Computed values

| formula | space group | system | theory | result | expt. |
|---|---|---|---|---|---|
| gamma-GaSe | - | +1% biaxial strain in the (0001) plane | r2SCAN+D3(BJ) | electron effective mass 0.14 electron masses | unstrained GaSe (hexagonal, P63/mmc): electron mass 1.6 m_e (along c) |
| h-BN | P63/mmc | -1.5% biaxial strain in the (0001) plane | GW (G0W0@PBEsol) | calculated smallest direct gap 5.279 eV | BN (hexagonal (h-BN), P63/mmc): smallest direct gap 6.45 eV (film, doped, 300 K, photocurrent excitation spectroscopy) |